DFT results

Q: What does PBE+rVV10L give for ilmenite-type ZnSiO3 in No. 148?
A: The calculated smallest direct gap is 3.869 eV.

Task: estimate the DFT-PBEsol result for orthorhombic Ba2SiO4 in No. 62 (at 6 gigapascals).
Answer: lattice constant a 7.361 Å, lattice constant b 5.611 Å, lattice constant c 9.916 Å, density 5.947 g/cm³, mean distance to the nearest neighbour 1.910 Å and shortest distance from O to its first shell of neighbours 1.629 Å
Experiment gives Ba2SiO4 (Pnma) a = 7.513, b = 5.772, c = 10.225 Å (diffraction, on the paper's own axes). Experiment gives Ba2SiO4 (Pnma) at ambient pressure a density of 5.4 g/cm³.

Task: estimate the PET-OMat-S (machine-learned potential) result for hexagonal TiNb3N4 in No. 187.
Answer: lowest optical phonon at the zone centre (negative if imaginary) 125.9 cm⁻¹

Q: What does MS2 give for tetragonal CrCa2O2Cl2 in No. 139 (remark: not the ground state)?
A: The magnetic moment is 0.6 μB/atom.

Task: estimate the DFT-PBEsol result for tetragonal Mn2BaAs2 in No. 139.
Answer: calculated band gap 0.0 eV
In experiments on it, the band gap is 0.86 eV (single crystal, infrared transmission).

Task: estimate the DFT-PBE result for InGa2AlO6 in R3 (+0.5% biaxial strain in the (0001) plane).
Answer: strain normal to the (0001) plane -0.355 %

Task: estimate the DFT-r2SCAN result for orthorhombic Cu4CoIrMoW in No. 38 (-1% isotropic strain within the (001) plane).
Answer: lattice constant a 4.223 Å, lattice constant b 5.160 Å, lattice constant c 9.425 Å, density 12.70 g/cm³, mean distance to the nearest neighbour 2.470 Å and shortest distance from Mo to its first shell of neighbours 2.462 Å

Q: What does DFT (LDA) give for trigonal Zn2MgO3 in No. 156?
A: The shear modulus (Hill average) is 43.76 GPa, the Young's modulus (Hill average) is 119.7 GPa, the elastic constant C11 is 233.8 GPa, the elastic constant C12 is 121.9 GPa and the elastic constant C13 is 101.5 GPa.

Task: estimate the rigid-ion Morse (force field) result for orthorhombic ZnMg3O4 in No. 65 (ε_[010] = -1.6%, uniaxial) (remark: without LO-TO splitting).
Answer: highest zone-center phonon 712 cm-1

Q: What does DFT (LDA) give for trigonal Ti2SnSr3O9 in No. 164?
A: The density is 5.740 g/cm³, the mean distance to the nearest neighbour is 2.092 Å, the lattice constant a is 5.530 Å, the lattice constant c is 6.786 Å and the mean distance from the Sn site to its 6 nearest neighbours is 2.013 Å.

Q: What does rev-vdW-DF2 give for a sheet of NbS2?
A: The density of states within about 0.2 eV of the Fermi level is 0.887 states/eV per atom and the mean in-plane Young's modulus of the sheet is 91.92 N/m.

Q: What does DFT-r2SCAN give for Y3ReO8 in Cmcm?
A: The calculated band gap is 2.0 eV.

Task: estimate the HSEsol result for InP.
Answer: calculated band gap 1.3 eV
In experiments on it, the band gap is 1.35 eV (cubic (-43m)).

Task: estimate the optB88-vdW result for elpasolite InNaRb2F6.
Answer: electron effective mass 0.58 m_e

Task: estimate the PET-OMAD-S (machine-learned potential) result for orthorhombic NbTi5 in No. 25.
Answer: volume 17 Å³/atom

Task: estimate the DFT-PBE result for monoclinic FeMoTi2 in No. 10 (ε_[001] = -2%, uniaxial).
Answer: magnetic moment 0.1 μB/atom

Task: estimate the DFT-PBE result for trigonal Sn2ZrBa3O9 in No. 164.
Answer: formation energy -2.6 eV/atom

Task: estimate the PBE0 result for HfZrSe4 in Pmmn.
Answer: calculated band gap 1.7 eV

Task: estimate the DFT-PBE result for orthorhombic ZrCuLiS3 in No. 63 (+0.75% isotropic strain within the (001) plane).
Answer: volume 19 Å³/atom

Task: estimate the RPBE+D3 result for hexagonal AlGa2N3 in No. 186.
Answer: hole mass (harmonic mean over directions) 0.571 m_e

Q: What does DFT-r2SCAN give for trigonal Zn5MgS3Se3 in No. 156?
A: The formation energy is -1.0 eV/atom.

Task: estimate the DFT-PBE result for monoclinic AlInSc2N4 in No. 10 (remark: doubtful).
Answer: hole mass (harmonic mean over directions) 0.461 m_e

Task: estimate the PBE+D3(BJ) result for orthorhombic MoWSn2S8 in No. 25 (ε_[100] = +3%, uniaxial).
Answer: density of states within about 0.4 eV of the Fermi level 0.308 states/eV per atom, energy relative to the unstrained cell 5.960 meV/atom and uniaxial stress, positive in tension 3.288 GPa

Task: estimate the DFT-PBE result for MnPO4 in Cmcm.
Answer: formation energy -2.0 eV/atom